Calculated properties

* IrRuGeSi (space group Pmn21): DFT-PBEsol atomic volume 14.1 Å3/atom
* TiTaCoAl3 (space group Amm2, no. 38), +2.25% biaxial strain parallel to (010): vdW-DF-cx atomic volume 15.1 Å3/atom
* chromium(II) bromide (CrBr2) (space group C2/m, no. 12), external pressure of 3 GPa: rVV10 (remark: not the ground state) atomic volume 24.4 Å3/atom
* Ga2S2Te (space group I41md, no. 109), external pressure of 2 GPa: DFT-PBEsol atomic volume 23.8 Å3/atom
* BiInTa2Se8 (space group P2), at 1.5 GPa: optB88-vdW atomic volume 25.5 Å3/atom
* ordered CoGe0.25Si0.75 (space group R3, no. 146): GFN1-xTB (tight binding) atomic volume 11.6 Å3/atom
* CuO (space group Fm-3m): PET-OMat-S (machine-learned potential) atomic volume 9.6 Å3/atom; vs experiment: CuO (C2/c): volume 10.11 Å³/atom (diffraction)
* ordered Sn0.5Si0.5O2 (space group P21, no. 4), -0.8% biaxial strain parallel to (100): MACE-MPA-0 (machine-learned potential) atomic volume 18.3 Å3/atom
* wurtzite zinc telluride: PET-OMAD-S (machine-learned potential) atomic volume 28.0 Å3/atom; vs experiment: volume 27.59 Å³/atom (diffraction)
* silica (SiO2) (space group P3121, no. 152), +2.4% biaxial strain parallel to (0001): non-SCC DFTB (tight binding) atomic volume 12.9 Å3/atom; vs experiment: unstrained SiO2 (P3121): volume 12.58 Å³/atom (diffraction)
* cubic germanium telluride: DFT-PBEsol atomic volume 25.7 Å3/atom; vs experiment: volume 27.27 Å³/atom (diffraction)
* NaIn2 (space group I4/mmm, no. 139): PBE+D3 atomic volume 25.8 Å3/atom
* Mg5ZnO6 (space group Cmmm, no. 65), +1% biaxial strain parallel to (001): rigid-ion Morse (force field) atomic volume 9.6 Å3/atom
* VTaO4 (space group R-3m, no. 166): r2SCAN+rVV10 atomic volume 9.7 Å3/atom
* AlLa (space group Pm-3m, no. 221): PET-OMat-S (machine-learned potential) atomic volume 27.5 Å3/atom
* TiTaNi4 (space group F-43m, no. 216): MACE-MPA-0 (machine-learned potential) atomic volume 12.8 Å3/atom